Computed values

trigonal BaSi2 [P-3m1, #164] was studied in r2SCAN meta-GGA, where its lattice parameter a equals 4.053 Å, its cell parameter along the c axis equals 5.376 Å, its density equals 4.201 g cm⁻³, its mean NN distance equals 2.730 Å, its shortest bond length from Si to its first coordination sphere equals 2.438 Å and its longest Si bond length in the first coordination shell equals 2.438 Å. Experimentally, it has a = 4.047, c = 5.33 Å (diffraction) and a density of 4.26 g/cm³ (high-pressure form, EuGe2 type).
Within HSE06 hybrid DFT, Sc4Ag2TlAl [R-3m, #166] is found to have a density of states N(E) averaged over approximately E_F ± 0.2 eV of 0.424 states/eV per atom.
CoNi3Sn2 [P-3m1, #164] (-3.6% biaxial strain parallel to (0001)) was studied in DFT (PBEsol), where its theoretical band-gap energy equals 0.00 eV.
Mg5Zn [Amm2, #38] was studied in HSE06 hybrid DFT, where its ΔH_f equals 0.00 eV atom⁻¹.
Within MACE-MPA-0+D3(BJ) (machine-learned potential), C3H3BrN2O3 [P21/m, #11] is found to have a frequency of the lowest Γ-point optical mode (negative values denote imaginary frequencies) of -33.06 1/cm.
Within r2SCAN meta-GGA, Ga4Al3N7 [R3m, #160] is found to have a theoretical direct band gap of 2.766 eV.
CsCdZn3As3 [Pmm2, #25] was studied in r2SCAN meta-GGA, where its median of the energy distribution of optical transitions equals 3.624 eV.
Within r2SCAN meta-GGA, Cd2GeSe4 [Aem2, #39] (remark: doubtful: the gap is so narrow that the bands may be crossed or inverted) is found to have a theoretical band-gap energy of 0.10 eV.
Within DFT (PBEsol), NaZn2AlSe4 [I-42m, #121] is found to have an electron effective mass of 0.14 mₑ.
VPtSe2Te2 [P-3m1, #164] was studied in HSE06 hybrid DFT, where its theoretical band-gap energy equals 0.00 eV.
Within GFN1-xTB (tight binding), AlB5N6 [P3m1, #156] is found to have a volume per atom of 6.8 Å^3/atom.
Within DFT (PBEsol), Cs2NaRhF6 [Fm-3m, #225] is found to have a threshold energy for strong absorption (10 per micrometer) of 5.151 eV, a R at 589 nm of 6.939 %, a refractive index at 589 nm of 1.715, a 589 nm extinction coefficient of 0.018, a refractive index at 193 nm of 2.377 and a 193 nm extinction coefficient of 1.737.
Within rVV10, CHP5O3 [Cc, #9] (remark: doubtful) is found to have a reciprocal of the direction-averaged inverse hole effective mass of 1.349 mₑ.
Within r2SCAN meta-GGA, Sr2ZrPdO6 [P4/mmm, #123] (P4/mmm chemical order, 33% hetero-pairs) is found to have a theoretical band-gap energy of 0.00 eV.
Within SG4, WCu6Al5 [Cmmm, #65] is found to have a ΔH_f of -0.07 eV atom⁻¹.
LiAgC2 [P-6m2, #187] was studied in optPBE-vdW, where its volume per atom equals 16.8 Å^3/atom.
Fe6InSb [P4/mmm, #123] (+2.4% biaxial strain parallel to (001)) was studied in DFT-LDA, where its theoretical band-gap energy equals 0.00 eV.
Within r²SCAN+D3(BJ), PtS2Cl6 [P-1, #2] (remark: doubtful) is found to have a reciprocal of the direction-averaged inverse hole effective mass of 1.739 mₑ.
Within PBEsol+DMFT, VPt3 [I4/mmm, #139] (keeping the VAg3 lattice) is found to have a largest local d moment surviving at long times in the paramagnet of 0.900 μ_B, a maximum instantaneous local moment of a d shell of 2.086 μ_B and a m*/m_band of 1.538.
YRu2NiGa4 [R-3m, #166] (keeping the YCo2NiGa4 lattice) was studied in r2SCAN meta-GGA, where its mean NN distance equals 2.516 Å and its avg. NN distance at the Ru site (10 neighbors) equals 2.604 Å.
Within r2SCAN meta-GGA, NiCr2SnO6 [R3, #146] (+1.5% (11-20) biaxial strain, out-of-plane dimension fixed) is found to have a highest spin moment of any atom of 2.920 μ_B, a ΔE vs. the undeformed cell of 6.262 meV atom⁻¹ and a half-trace of the in-plane stress tensor (compression negative) of 6.714 GPa.
SmNiRuGe2 [I-4m2, #119] (pressure: 1.5 GPa) was studied in r2SCAN meta-GGA (remark: doubtful: the cells may be in different spin or electronic states, so their differences needn't come from the stated change), where its volume per atom equals 17.3 Å^3/atom.
Within r²SCAN+rVV10, Cd2Ti2SnO8 [C2/m] is found to have a volume per atom of 12.4 Å^3/atom.
Fe3Pt [P4/mmm, #123] was studied in DFT (PBEsol), where its density equals 12.17 g cm⁻³, its mean NN distance equals 2.483 Å, its lattice parameter a equals 2.873 Å, its cell parameter along the c axis equals 5.993 Å and its avg. NN distance at the Pt site (8 neighbors) equals 2.617 Å.